Simulation summary

Q: What does MS2 give for zinc-blende aluminum antimonide?
A: The Vickers hardness (empirical estimate) is 4.908 GPa, the longitudinal speed of sound in a polycrystal is 4.891 km/s, the transverse speed of sound in a polycrystal is 2.776 km/s and the elastic Debye temperature is 298.1 K.
Experimentally, it has a Knoop hardness of 4 GPa, a longitudinal speed of sound of 4.91 km/s, a transverse speed of sound of 2.84 km/s and a Debye temperature of 292 K (zincblende, 300 K).

Q: What does DFT (LDA) give for cubic gallium antimonide?
A: The Vickers hardness (empirical estimate) is 5.063 GPa, the longitudinal speed of sound in a polycrystal is 4.205 km/s, the transverse speed of sound in a polycrystal is 2.415 km/s and the elastic Debye temperature is 264.1 K.
In the lab, it shows a microindentation hardness of 469 kgf/mm², a longitudinal speed of sound of 4.26 km/s (298 K), a transverse speed of sound of 2.52 km/s and a Debye temperature of 266 K (zincblende, 300 K).